First-principles data

* ordoñezite (ZnSb2O6): r2SCAN calculated least direct gap 1.67 eV, calculated band gap with spin-orbit coupling 1.66 eV; vs experiment: band gap = 3.35 eV (powder, UV-vis diffuse reflectance)
* CuCa2Si (space group P2_1/m): r2SCAN shear modulus 26.7 GPa, Young's modulus 66.2 GPa, Poisson ratio 0.24, density 2.95 g/cm³, hydrostatic bulk modulus 40.9 GPa, universal anisotropy index 0.91
* TlAsClF3 (space group P-1): r2SCAN distance to the next valence band 0.05 eV
* ZnV3O13P3 (space group P2_1/m): r²SCAN+U shifted to the HSE06 gap calculated onset above band gap 0.86 eV, onset of direct absorption at 10 per μm 5.18 eV, direct absorption at 589 nm 0.00 per μm, efficiency of an ideal solar cell 0.5 μm thick by direct absorption 3.4 %
* RhRu3Ti4 (space group Pmmm): r2SCAN (remark: metallic, and in good metals electrons carry most of the heat) bulk over shear modulus 2.14, longitudinal sound speed 6.52 km/s, transverse sound speed 3.49 km/s, mean sound speed 3.90 km/s, Debye temperature 477 K, minimum lattice thermal conductivity 1.3 W/(m K)
* Ir5TaTi6 (space group Cmmm): r2SCAN colour CIELAB (L*) 83, colour CIELAB (a*) -1, colour CIELAB (b*) 9, colour CIELAB (C*) 9
* AlMn5 (space group Cmmm): r2SCAN plasma frequency 3.58 eV, rms Fermi velocity 3.43 ×10⁵ m/s, resistivity times mean free path 14.2 ×10⁻¹⁶ Ω m², lowest plasma frequency 3.57 eV, highest plasma frequency 3.60 eV, resistivity times mean free path along best axis 13.4 ×10⁻¹⁶ Ω m²
* SiO2 (space group C222_1): r2SCAN mean Bader basin volume (Si) 2.7 Å³, mean Bader basin volume (O) 19.0 Å³
* KNaV4O9·2H2O (space group C2/c): r²SCAN+U elastic constant (C44) 23.7 GPa, elastic constant (C55) 33.0 GPa, elastic constant (C66) 10.5 GPa, elastic constant (C15) -18.0 GPa, elastic constant (C25) -0.9 GPa, elastic constant (C35) 12.1 GPa
* RbDyS2O8 (space group Pnna): r2SCAN quadrupole coupling size (S) 1.10 MHz, highest NQR line (S) 0.562 MHz
* InV2Nb (space group P4/mmm): r2SCAN colour CIELAB (L*) 78, colour CIELAB (a*) 0.00, colour CIELAB (b*) -1, colour CIELAB (C*) 1
* ScAcO3 (space group Imma): HSE06 calculated least direct gap 5.72 eV, calculated band gap with spin-orbit coupling 5.67 eV, calculated least direct gap with spin-orbit coupling 5.67 eV
* Ga4SiSe7 (space group Pc): r²SCAN+rVV10 distance to the next valence band 0.04 eV
* Ga4PtNiY2 (space group Amm2): r2SCAN colour CIELAB (L*) 78, colour CIELAB (a*) 1, colour CIELAB (b*) 5, colour CIELAB (C*) 5
* Rh7V3 (space group C2/m): r2SCAN plasma frequency 4.02 eV, rms Fermi velocity 3.41 ×10⁵ m/s, resistivity times mean free path 11.4 ×10⁻¹⁶ Ω m², lowest plasma frequency 3.44 eV, highest plasma frequency 4.30 eV, resistivity times mean free path along best axis 9.75 ×10⁻¹⁶ Ω m²
* Sc3SiC3 (space group Cmcm): r2SCAN elastic constant (C11) 314 GPa, elastic constant (C12) 87.4 GPa, elastic constant (C13) 70.8 GPa, elastic constant (C22) 268 GPa, elastic constant (C23) 60.7 GPa, elastic constant (C33) 329 GPa
* Sn5GaIn4 (space group Cmmm): r2SCAN nearest neighbours (Ga–Sn) 3.05 Å, nearest neighbours (In–Sn) 3.29 Å
* Zn2Rh2Sr3 (space group Pbcm): r2SCAN nearest neighbours (Rh–Zn) 2.56 Å, nearest neighbours (Sr–Rh) 3.00 Å, nearest neighbours (Sr–Zn) 3.01 Å
* Al2MnI2Cl6 (space group C2/m): r²SCAN+U+rVV10 net magnetic moment 0.00 μB/atom
* Eu2SiSe4 (space group P2_1/m): r²SCAN+rVV10 volume 26.4 Å³/atom
* Sc4Y2S9 (space group P-3c1): r2SCAN gap slope with pressure -8.3 meV/GPa, calculated gap slope with log volume 0.69 eV, calculated least direct gap slope with log volume 0.47 eV, hydrostatic bulk modulus 82.5 GPa
* Ta5HfC6 (space group C2/m): r2SCAN interband ε2 (0.5 eV) 54, interband ε2 (0.75 eV) 17, interband ε2 (1 eV) 11, interband ε2 (1.25 eV) 12, interband ε2 (1.5 eV) 10, interband ε2 (2 eV) 6.9
* TlHfSe2F (space group P21/m): r²SCAN+rVV10 field gradient Vzz (F) 3.02 ×10²¹ V/m², field gradient's asymmetry (F) 0.20
* Pt2CoSc (space group P4/mmm): r2SCAN volume 15.1 Å³/atom